hexagonal LuHI$_{2}$ in No. 194
functional: HSE06+D3
remark: doubtful: the cell may not be fully relaxed
volume: 26.1 A^3/atom

orthorhombic C$_{18}$Br$_{6}$ in No. 43, at 4.5 GPa
functional: LDA
volume: 15.1 A^3/atom
measured: C18Br6 (Fdd2) at ambient pressure: volume 19.28 Å³/atom (150 K, diffraction)

trigonal ZrVS$_{2}$Se$_{2}$ in No. 164, -1% biaxial strain in the (0001) plane
functional: rev-vdW-DF2
spin polarization near E$_{F}$: 35.24 %
maximum local spin moment: 1.014 μ_B
energy difference ΔE with respect to the unstrained lattice: 1.933 meV atom⁻¹
average in-plane normal stress (+ tensile, − compressive): -1.315 GPa

Mg4Zn3O7 in R3m, -4.5% biaxial strain in the (11-20) plane
functional: BLYP
calculated direct band gap: 2.904 eV